double perovskite Ca2CrSbO6: calculated and measured properties

Net moment. Calculations give 0.3 μB/atom with HSE06, 0.3 μB/atom with r2SCAN+U, 0.3 μB/atom with r2SCAN+U+rVV10, 0.3 μB/atom with WC, 0.3 μB/atom with r²SCAN, 0.3 μB/atom with PBEsol, 0.3 μB/atom with HSE12s and 0.3 μB/atom with PBE. Measurements give 0.236 μB (saturation moment per atom, powder, 5 K, magnetometry) and 0.235 μB (saturation moment per atom, polycrystal, 2 K, magnetization).